monoclinic Fe$_{3}$AgSe$_{5}$ (Cm) by DFT-HSE06 -> calculated band gap 1.29 eV
tetragonal InTlS$_{2}$ (I$\bar{4}$2d) by r2SCANh -> calculated band gap 2.95 eV; vs experimental value: InTlS2 (layered, C2/c): band gap 2.28 eV (fundamental absorption edge)
K2Mg3SiP4 (C222) by GW (G0W0 from HSE06) -> calculated band gap 2.61 eV
monoclinic FeCa$_{4}$O$_{5}$ (C2/m) by PBE+U -> calculated band gap 3.00 eV